Calculated properties

In3GaO6 (R-3), R-3 order with 12% unlike pairs by SevenNet-0+D3(BJ) (machine-learned potential) → energy difference ΔE with respect to the R3 ordered configuration 4.326 meV atom⁻¹
WPb2O5 (C2/m, no. 12) by LAK → electron effective mass 1.09 mₑ
AlPtTa3Nb3 (R3, no. 146) by LAK → D(E) averaged from about 0.2 eV below to about 0.2 eV above E_F 1.086 states/eV per atom
NaH (Fm-3m), +1% biaxial strain in the (001) plane by PET-OMat-S (machine-learned potential) (remark: without LO-TO splitting) → highest-frequency Γ mode without LO–TO splitting 510 cm-1; vs observed: unstrained NaH (Fm-3m): highest zone-centre phonon 500.3 cm⁻¹ (powder, zone-centre TO phonon)
Nb2TaC3 (Immm, no. 71), strained +3% in shear between [010] and [100] by PET-OMat-S (machine-learned potential) → strain-induced change in total energy 4.183 meV atom⁻¹, shearing stress (τ) 3.998 GPa
ordered Ge0.5Si0.5S2 (I-4, no. 82), uniaxial strain ∥ [110]: +3.6%, transverse dimensions constant by WC → strain-induced change in total energy 2.975 meV atom⁻¹, uniaxial tensile stress (negative in compression) 1.105 GPa
VZn2Al (P4/mmm), -2% biaxial strain in the (100) plane by GGA-PBE → D(E) averaged from about 0.2 eV below to about 0.2 eV above E_F 0.341 states/eV per atom, avg. Fermi velocity v_F 4.359 10⁵ m/s, strain-induced change in total energy 9.448 meV atom⁻¹, average in-plane normal stress (+ tensile, − compressive) -5.292 GPa
ordered Ga0.8Al0.2As0.8Sb0.2 (Imm2, no. 44) by GGA-PBEsol → volume 24.4 Å3/atom
germanium carbide (GeC) (P6_3/mmc, no. 194), at 1 GPa by rev-vdW-DF2 (remark: without LO-TO splitting) → highest-frequency Γ mode without LO–TO splitting 849 cm-1
Cr2F5 (C2/c), no spin by GGA-PBE → volume 12.1 Å3/atom; vs observed: Cr2F5 (C2/c): volume 12.87 Å³/atom (diffraction)
ordered Hg0.5Mg0.5Se0.5Te0.5 (R3m, no. 160) by GGA-PBEsol (remark: doubtful: the gap is so narrow that the bands may be inverted) → electron effective mass 0.04 mₑ
rhombohedral Sb (R-3m) by GGA-PBEsol → volume 29.8 Å3/atom; vs observed: volume 30.20 Å³/atom (diffraction)
MoTaN2 (C2/m, no. 12), [010] axis strained uniaxially by -2.4% by GGA-PBE → lattice parameter a 12.66 angstrom, b lattice parameter 2.840 angstrom, c-axis length 7.697 angstrom, mass density 12.17 g/cm^3, mean nearest-neighbour distance 2.188 angstrom, shortest Ta–neighbor distance in the first coordination shell 2.180 angstrom
Pb5SiC2 (P3m1, no. 156), (0001) biaxial strain, ε = +1.5% by GGA-PBEsol → volume 23.2 Å3/atom
PtMn3N (R-3m, no. 166), at 16 GPa by DFT-LDA → D(E) averaged from about 0.4 eV below to about 0.4 eV above E_F 1.212 states/eV per atom, largest local spin magnetic moment μ_spin 0.001 μ_B
LuTlPI (R3m) by PBE+D3(BJ) → electron effective mass 0.59 mₑ
ordered Hf0.75Zr0.25O2 (Pmm2, no. 25), (010) biaxial strain, ε = -1.5% by GGA-PBEsol (remark: doubtful) → orientationally averaged effective hole mass (harmonic average) 1.972 mₑ, strain-induced change in total energy 4.873 meV atom⁻¹
AlPdLi2 (F-43m, no. 216), in the unit cell of Li2AgAl by r²SCAN (remark: without LO-TO splitting) → highest-frequency Γ mode without LO–TO splitting 384 cm-1
ordered Zr0.25Hf0.5Ti0.25S2 (C222, no. 21), [001] axis strained uniaxially by +2% by GGA-PBE → computed band gap 0.18 eV
Ga3ScB4O12 (R32, no. 155) by GGA-PBE → mass density 4.203 g/cm^3, mean nearest-neighbour distance 1.514 angstrom, lattice parameter a 9.478 angstrom, c-axis length 7.455 angstrom, mean distance d_avg of the 6 nearest atoms from the Sc site 2.269 angstrom
Na2H6SeSO10 (P1, no. 1) by vdW-DF-C09 (remark: doubtful: it includes the strain energy of another functional's geometry) → formation enthalpy -1.23 eV per atom
TaRu2VO8 (Cmm2, no. 35), in the unit cell of VNb2TaO8 by r²SCAN (remark: doubtful) → D(E) averaged from about 0.4 eV below to about 0.4 eV above E_F 0.397 states/eV per atom, near-E_F spin polarization -18.56 %
ordered WS0.25Se1.75 (P3m1, no. 156), (0001) biaxial strain, ε = -2.4% by GGA-PBE → electron effective mass 0.43 mₑ
WMoSe2Te2 (P-6m2), +1.5% biaxial strain in the (0001) plane by DFT-LDA (remark: doubtful: the gap is so narrow that the bands may be inverted) → electron effective mass 0.63 mₑ